W2Te3Se (P3m1) was studied in r2SCAN+rVV10, where its E_f equals -0.19 eV atom⁻¹.
Al10C3N6 (R3m) was studied in r2SCAN, where its E_f equals -1.06 eV atom⁻¹.
LaAs (F-43m) was studied in r2SCANh, where its E_f equals -1.39 eV atom⁻¹. As measured, LaAs (NaCl structure, Fm-3m) has a formation enthalpy of -73 kcal/mol.
KBa7Sr7Gd(O2)16 (P1) was studied in r2SCAN, where its E_f equals -2.04 eV atom⁻¹.
hcp Cd (P6_3/mmc) (spin-unpolarized) was studied in r2SCAN, where its E_f equals 0.00 eV atom⁻¹. Experiment gives Cd (α) a formation enthalpy of -0.14 kcal/mol (298 K, relative to gamma Cd).
Within r2SCAN, Ta3Cu2C2 (R-3m) is found to have an E_f of -0.32 eV atom⁻¹.
Within r2SCAN+rVV10, type-VIII clathrate Sn is found to have an E_f of 0.10 eV atom⁻¹. When Sn (grey, Fd-3m) is measured, the formation enthalpy is -2.1 kJ/mol (298 K).
Within revTPSS, Sc4Zr2Nb4GeC8 (P2/m) is found to have an E_f of -0.77 eV atom⁻¹.
Within r2SCAN+rVV10, wurtzite LiBr (P63mc) is found to have an E_f of -1.72 eV atom⁻¹. In the lab, LiBr (Fm-3m) shows a formation enthalpy of -350.2 kJ/mol (298 K, thermochemical tables).
Within r2SCAN, Li2WN2 (P6_3/mmc) is found to have an E_f of -0.80 eV atom⁻¹.
Within LDA, Hf2TaOs4In (P4/mmm) is found to have an E_f of -0.33 eV atom⁻¹.
K2Si2O5 (I4/mcm) was studied in r2SCAN, where its E_f equals -2.64 eV atom⁻¹. Experimentally, K2Si2O5 (γ) has a formation enthalpy of -593.5 kcal/mol (298 K).
Hf5Pb2B8 (P-6m2) was studied in r2SCAN, where its E_f equals -0.83 eV atom⁻¹.
Within r2SCAN, ScFe2Si2 (I4/mmm) is found to have an E_f of -0.54 eV atom⁻¹.
Within r2SCAN, ScPd11Ag24 (Cm) (no spin) is found to have an E_f of -0.11 eV atom⁻¹.
Within r2SCAN, PbMgCl6 (P-31c) is found to have an E_f of -1.33 eV atom⁻¹.